{"formula": "Cs4 H4 S3 Se1", "sg": "Cm, #8", "xc": "r2SCAN meta-GGA", "remark": "doubtful", "direction-averaged hole mass mh (harmonic mean) [m0]": 1.268}
{"formula": "Al1 Na1 Se2", "sg": "C2/c, #15", "case": "+1.6% biaxial strain in the (001) plane", "xc": "HISS", "calculated bandgap [eV]": 4.07}
{"formula": "O2 Rb1 Sc1", "sg": "I4̄2d, #122", "xc": "DFT (PBEsol)", "bulk modulus K [GPa]": 49}
{"formula": "Pt1 Se1", "sg": "P4₂/mmc, #131", "xc": "vdW-DF3-opt1", "atomic volume [A^3/atom]": 21.5}
{"formula": "In3BP4", "sg": "P-4m2", "xc": "HSE06 hybrid DFT", "calculated bandgap [eV]": 1.01}
{"formula": "S3 Se3 Sn2 Ti1", "sg": "P3m1, #156", "xc": "optB88-vdW", "remark": "doubtful", "me* [m0]": 0.77}
{"formula": "Ga1 Pt2 Sb1 Zr2", "sg": "I4̄2d, #122", "xc": "r2SCAN meta-GGA", "minimum optical phonon frequency ω_min at the Γ point (imaginary modes negative) [1/cm]": 98.73, "average lattice thermal conductivity at 300 K [W/(m·K)]": 12.03, "lattice thermal conductivity perpendicular to the c axis at 300 K [W/(m·K)]": 12.05, "phonon thermal conductivity along the c-axis at 300 K [W/(m·K)]": 11.98, "isotropic average of the lattice thermal conductivity tensor at 300 K in the absence of isotopic disorder [W/(m·K)]": 12.26}
{"formula": "Hg1 S4 Se2 Zn5", "sg": "P3m1, #156", "xc": "DFT (PBEsol)", "calculated Eg^dir [eV]": 0.841}
{"formula": "C1 Cu1 Nb2", "sg": "R3̄m, #166", "xc": "DFT (PBEsol)", "Debye temperature from elastic constants [K]": 473.1}
{"formula": "Br6 Cs1 V1", "sg": "C2/m, #12", "xc": "DFT (PBEsol)", "formation energy per atom [eV/atom]": -1.09}
{"formula": "RbNa2CuO2", "sg": "I4mm", "xc": "DFT (PBEsol)", "polycrystalline shear modulus in the Voigt-Reuss-Hill approximation [GPa]": 6.92, "Young's modulus E in the Hill approximation [GPa]": 19.54, "elastic tensor component C11 [GPa]": 71.24, "elastic tensor component C12 [GPa]": 19.07, "elastic tensor component C13 [GPa]": 32.82}
{"formula": "Nb1 O4 Y1", "sg": "P2/c, #13", "xc": "DFT-LDA", "remark": "doubtful: it includes the strain energy of another functional's geometry", "relative energy E_rel (reference: I41/a structure) [meV per atom]": -11.76}
{"formula": "Ag3 Hf1 Na1 Se4", "sg": "P4̄3m, #215", "xc": "G0W0+BSE", "refractive index at 589 nm including excitonic effects": 2.539}
{"formula": "ordered Sn₀.₅Si₀.₅Pb₃", "sg": "P3m1, #156", "xc": "HSEsol", "atomic volume [A^3/atom]": 36.3}
{"formula": "Mo1 Pd1 Zr2", "sg": "P4/mmm, #123", "xc": "MACE-MPA-0 (machine-learned potential)", "elastic tensor component C44 [GPa]": 41.34, "Poisson's ratio (Voigt–Reuss–Hill average)": 0.343, "isotropic aggregate VP [km s⁻¹]": 5.057, "transverse wave speed cT in a polycrystalline solid [km s⁻¹]": 2.473, "Debye temperature from elastic constants [K]": 312.4}
{"formula": "Ag1 Si3 Sr1", "sg": "I4mm, #107", "xc": "r2SCAN meta-GGA", "N(E) within ~0.2 eV of EF [states/eV per atom]": 0.219}
{"formula": "Mg1 Sb1 Tl1", "sg": "P4/nmm, #129", "xc": "DFT-LDA", "atomic volume [A^3/atom]": 26.7}
{"formula": "HfO2", "sg": "P42/nmc", "experiment": "HfO2 (monoclinic, P21/c): thermal conductivity 1.14 W/(m K); HfO2 (phase not stated): thermal conductivity 1.14 W/(m K) (298 to 698 K), thermal conductivity 1.7 W/(m K) (typical insulator ceramic)", "xc": "DFT (PBEsol)", "average lattice thermal conductivity at 300 K [W/(m·K)]": 4.596, "lattice thermal conductivity perpendicular to the c axis at 300 K [W/(m·K)]": 4.940, "phonon thermal conductivity along the c-axis at 300 K [W/(m·K)]": 3.909, "isotropic average of the lattice thermal conductivity tensor at 300 K in the absence of isotopic disorder [W/(m·K)]": 4.600}
{"formula": "Cs2Li2SeTe", "sg": "P4mm", "xc": "DFT (PBEsol)", "remark": "doubtful", "me* [m0]": 0.58}
{"formula": "Al2 S4 Sr1", "sg": "I422, #97", "xc": "PET-OMat-S (machine-learned potential)", "atomic volume [A^3/atom]": 24.0}
{"formula": "Se5 Sn1 Zn4", "sg": "I4̄, #82", "xc": "DFT-LDA", "direction-averaged hole mass mh (harmonic mean) [m0]": 0.814}
{"formula": "Ge3N2", "sg": "R-3m", "xc": "r2SCAN meta-GGA", "remark": "doubtful; without LO-TO splitting", "highest phonon wavenumber at q = 0 (without LO–TO splitting) [1/cm]": 568}
{"formula": "C2 Ta1 V2", "sg": "R3̄m, #166", "xc": "HSE06 hybrid DFT", "N(E) within ~0.2 eV of EF [states/eV per atom]": 0.366}
{"formula": "Ge2 Hg2 Sr1", "sg": "I4/mmm, #139", "xc": "DFT (PBEsol)", "atomic volume [A^3/atom]": 24.1}
{"formula": "ordered YTiSi₀.₇₅Ge₀.₂₅", "sg": "I4mm, #107", "xc": "DFT-LDA", "N(E) within ~0.4 eV of EF [states/eV per atom]": 1.117}
{"formula": "CuAu-ordered InCuS₂", "experiment": "InCuS2 (I-42d): volume 21.20 Å³/atom (diffraction)", "xc": "PET-OMAD-S (machine-learned potential)", "atomic volume [A^3/atom]": 20.8}
{"formula": "ordered In₀.₇₅Ga₀.₂₅", "sg": "Pm3̄m, #221", "case": "on the lattice of Mg3Ga", "xc": "DFT-LDA", "minimum optical phonon frequency ω_min at the Γ point (imaginary modes negative) [1/cm]": 72.53}
{"formula": "Al3 As2 P1", "sg": "Imm2, #44", "case": "at 2 GPa", "xc": "PET-OMat-S (machine-learned potential)", "atomic volume [A^3/atom]": 22.0}
{"formula": "Ca6 Se8 Zr1", "sg": "Fm3̄m, #225", "case": "+1.2% biaxial strain in the (111) plane", "xc": "HISS", "calculated bandgap [eV]": 2.91}
{"formula": "BSe", "sg": "R-3m", "xc": "r²SCAN+rVV10", "atomic volume [A^3/atom]": 16.3}
{"formula": "NiAuSn2", "sg": "P-3m1", "xc": "DFT (PBEsol)", "N(E) within ~0.4 eV of EF [states/eV per atom]": 0.449, "frequency of the highest optical mode at Γ in the computed cell [1/cm]": 229.6, "ΔH_mix relative to AuSn (P63/mmc) and NiSn (P63/mmc) [meV per atom]": -21.07}
{"formula": "Ir", "sg": "R-3m", "xc": "DFT (PBEsol)", "remark": "without LO-TO splitting", "highest phonon wavenumber at q = 0 (without LO–TO splitting) [1/cm]": 195}